crystal	space group	system	experiment	functional	remark	result
tetragonal MnZn<sub>3</sub>Te<sub>4</sub>	P-42m	ε<sub>biax</sub> = +0.8% in the (110) plane	-	revM11	-	maximum spin magnetic moment on a single atom 4.541 μ_B
monoclinic Cs<sub>4</sub>IrO<sub>4</sub>	C2/m	-	-	DFT (PBEsol)	-	maximum spin magnetic moment on a single atom 1.256 μ_B
SrMn2Sb2	I4/mmm	at 0.5 GPa	-	DFT-LDA	-	maximum spin magnetic moment on a single atom 3.475 μ_B
FrRuCl4F2	P-1	-	-	DFT-LDA	not the ground state	maximum spin magnetic moment on a single atom 1.833 μ_B
monoclinic Cu<sub>2</sub>NiSiO<sub>4</sub>	P2/m	+0.8% uniaxial deformation along [001]	-	HLE17	-	maximum spin magnetic moment on a single atom 1.548 μ_B
cubic Ni<sub>2</sub>SiO<sub>4</sub>	Fd-3m	ε<sub>biax</sub> = +1.6% in the (110) plane	unstrained Ni2SiO4 (Pnma): ordered moment 2.03 μB (for Ni, 2 K, neutron powder diffraction)	Hartree-Fock	-	maximum spin magnetic moment on a single atom 1.907 μ_B; energy difference ΔE with respect to the unstrained lattice 6.441 meV atom⁻¹; avg. in-plane stress (+ = tension) 6.636 GPa
NaMoIn2F6	Fm-3m	-	-	HISS	-	maximum spin magnetic moment on a single atom 2.012 μ_B
CaMnSn	P4/nmm	-	-	hybrid DFT (HSE06)	-	maximum spin magnetic moment on a single atom 4.536 μ_B
rhombohedral NiSiO<sub>3</sub>	R-3	-2.25% uniaxial deformation along [0001]	-	DFT (r2SCAN)	-	maximum spin magnetic moment on a single atom 1.677 μ_B; energy difference ΔE with respect to the unstrained lattice 4.756 meV atom⁻¹; uniaxial stress (+ tensile, − compressive) -7.761 GPa
tetragonal PdFeOTe	P4/nmm	at 1.5 GPa	-	N12-SX	-	maximum spin magnetic moment on a single atom 3.349 μ_B
hexagonal CsNdS<sub>2</sub>	P6<sub>3</sub>/mmc	-	-	Hartree-Fock	-	maximum spin magnetic moment on a single atom 3.012 μ_B
BaRhAsO6	P312	on the lattice of BaRhSbO6	-	DFT (r2SCAN)	-	maximum spin magnetic moment on a single atom 0.989 μ_B
cubic Fr<sub>2</sub>MoCuI<sub>6</sub>	Fm-3m	-	-	WC	not the ground state	maximum spin magnetic moment on a single atom 2.317 μ_B
cubic Ba<sub>2</sub>CrSbO<sub>6</sub>	Fm-3m	ε<sub>biax</sub> = -0.75% in the (111) plane	-	PBE0	-	maximum spin magnetic moment on a single atom 2.609 μ_B; energy difference ΔE with respect to the unstrained lattice 1.696 meV atom⁻¹; avg. in-plane stress (+ = tension) -2.820 GPa
HoCo3B2	P6/mmm	-	HoCo3B2 (phase not stated): ordered moment 5.08 μB (for Ho, 4.5 K, neutron diffraction)	LDA+U	-	maximum spin magnetic moment on a single atom 3.946 μ_B
tetragonal Ba<sub>2</sub>CrSbSO<sub>5</sub>	I4mm	-	-	DFT (r2SCAN)	-	maximum spin magnetic moment on a single atom 2.633 μ_B
ilmenite-type MnNiO<sub>3</sub>	R-3	ε<sub>biax</sub> = -2% in the (0001) plane	unstrained MnNiO3 (R-3): ordered moment 2.2 μB (for Mn, neutron diffraction)	MGGAC	-	maximum spin magnetic moment on a single atom 2.704 μ_B
rhombohedral SrCoF<sub>6</sub>	R-3m	-	-	MVS	-	maximum spin magnetic moment on a single atom 3.584 μ_B
monoclinic CuF<sub>3</sub>	C2/m	ε<sub>biax</sub> = -0.8% in the (001) plane	-	rVV10	-	maximum spin magnetic moment on a single atom 1.099 μ_B; energy difference ΔE with respect to the unstrained lattice 0.643 meV atom⁻¹; avg. in-plane stress (+ = tension) -1.035 GPa
ZrVI6	P-31m	-	-	r2SCAN+D3(BJ)	not the ground state	maximum spin magnetic moment on a single atom 2.646 μ_B
trigonal BaMnWO<sub>6</sub>	P312	-	-	hybrid DFT (HSE06)	-	maximum spin magnetic moment on a single atom 2.765 μ_B
tetragonal AgNi<sub>2</sub>AlO<sub>4</sub>	I-42m	-	-	HSE03	-	maximum spin magnetic moment on a single atom 1.701 μ_B
trigonal BaFeTeO<sub>6</sub>	P312	-	-	r2SCAN+rVV10	-	maximum spin magnetic moment on a single atom 3.410 μ_B
FeLa2TiO6	P21/c	-	-	r2SCAN+rVV10	-	maximum spin magnetic moment on a single atom 3.529 μ_B
rhombohedral Ba<sub>2</sub>SrMn<sub>2</sub>O<sub>8</sub>	R-3m	-	-	HISS	-	maximum spin magnetic moment on a single atom 1.647 μ_B
monoclinic VB<sub>2</sub>F<sub>8</sub>	C2/m	-	-	TASK	-	maximum spin magnetic moment on a single atom 2.814 μ_B
Mo2InGaO6	Pm	-	-	N12-SX	-	maximum spin magnetic moment on a single atom 1.760 μ_B
Co2As2O7	C2/m	at 15 GPa	-	LDA+U	-	maximum spin magnetic moment on a single atom 2.665 μ_B
tetragonal BaMn<sub>2</sub>Bi<sub>2</sub>	I4/mmm	at 1 GPa	BaMn2Bi2 (I4/mmm): ordered moment 3.83 μB (for Mn, at 4 K, by neutron diffraction, on a single crystal)	BEEF-vdW	-	maximum spin magnetic moment on a single atom 3.933 μ_B
monoclinic BaSr<sub>2</sub>NiO<sub>4</sub>	C2/c	at 2.5 GPa	-	SOGGA11	-	maximum spin magnetic moment on a single atom 1.278 μ_B
tetragonal TiMnAl<sub>2</sub>	P4/mmm	-	-	hybrid DFT (HSE06)	-	maximum spin magnetic moment on a single atom 3.874 μ_B
trigonal RbMoSO<sub>6</sub>	P312	-	-	r2SCAN-L	-	maximum spin magnetic moment on a single atom 0.767 μ_B